First-principles data

MgHgCdS3 (Imm2, #44) by r2SCAN => volume 24.6 Å³ per atom
ZrTi2O (Cmmm, #65) by r2SCAN => volume 14.8 Å³ per atom
CsPbBr3 (I4/mcm, #140), -0.8% biaxial strain in the (110) plane by LDA => volume 36.6 Å³ per atom [measured: unstrained CsPbBr3 (Pnma): volume = 39.66 Å³/atom (293 K, diffraction)]
Mg4GeS5 (I4) by PBEsol => volume 17.9 Å³ per atom
BaTeBr (Immm, #71) by PBEsol => volume 37.7 Å³ per atom
Hf2ZrTa3Mn6 (Cmmm) by PET-OMat-S (machine-learned potential) => volume 15.1 Å³ per atom
Rb2InBiI6 (R-3, #148), -3.6% biaxial strain in the (11-20) plane by r2SCAN => volume 46.8 Å³ per atom
ordered Mg0.5Zn0.5O (C2/m, #12), -2% uniaxial strain along [010] by LDA => volume 9.1 Å³ per atom
Co2Si (Fm-3m, #225) by PBEsol => volume 11.8 Å³ per atom [measured: Co2Si (Pnma): volume = 10.89 Å³/atom (diffraction)]
HfPd6Zn (P4/mmm, #123), +1.5% biaxial strain in the (001) plane by r2SCAN+D3(BJ)-ATM => volume 15.2 Å³ per atom
SrMg2Ti2O7 (Imm2, #44) by AM05+U (remark: doubtful) => volume 11.2 Å³ per atom
Pd4AuSn (C2, #5) by PET-OMat-S (machine-learned potential) => volume 16.6 Å³ per atom
ZrZnBi (I4/mmm, #139) by PBEsol => volume 22.0 Å³ per atom
TiTaAlC (P-3m1, #164) by PBEsol => volume 13.9 Å³ per atom
Al3PSb2 (I-4m2, #119), -0.5% biaxial strain in the (110) plane by vdW-DF-C09 => volume 26.3 Å³ per atom
Be2Sn2P3Bi (C2, #5) by r2SCAN => volume 22.2 Å³ per atom
YScIn2N4 (P2/m, #10), +1.2% biaxial strain in the (001) plane by PBEsol => volume 12.8 Å³ per atom
2H-TaS2, +3% uniaxial strain along [11-20] by HSE06+D3(BJ) => volume 18.3 Å³ per atom [measured: unstrained TaS2 (P63/mmc): volume = 19.18 Å³/atom (diffraction)]
Zr4CoNi (I422, #97) by PBEsol => volume 17.6 Å³ per atom
awaruite (Ni3Fe), +2.4% biaxial strain in the (001) plane by r2SCAN => volume 11.1 Å³ per atom [measured: unstrained Ni3Fe (Pm-3m): volume = 11.14 Å³/atom (diffraction)]
BaCaPd2Al4 (Amm2) by r2SCAN+SOC => volume 22.6 Å³ per atom
Ag3CuIn2 (Pm, #6) by HSE06 => volume 18.3 Å³ per atom
BiAs3S2Te4 (R3m, #160) by r2SCAN+D3(BJ) => volume 26.5 Å³ per atom
Na4BaBi2 (R-3m, #166) by r2SCAN => volume 33.2 Å³ per atom
CaCdF4 (P4/mmm), 1 + 1 superlattice by r2SCAN+D4 => volume 13.3 Å³ per atom
RbPbSbBr4Cl2 (C2) by r2SCAN => volume 39.1 Å³ per atom
CaAg3Ge (P4mm, #99) by PET-OMat-S (machine-learned potential) => volume 21.7 Å³ per atom
MgPbHg2S4 (I-42m, #121) by HSE06 => volume 27.2 Å³ per atom
Bi2S2BrCl (Pmm2, #25) by r2SCAN+D3(BJ) => volume 29.1 Å³ per atom
SrPtPdGa2 (I-4m2, #119) by SOGGA => volume 19.1 Å³ per atom
GaAg3 (Pm-3m, #221) by rSCAN => volume 16.9 Å³ per atom
In2AlAs2P (Cm) by PET-OMat-S (machine-learned potential) => volume 26.3 Å³ per atom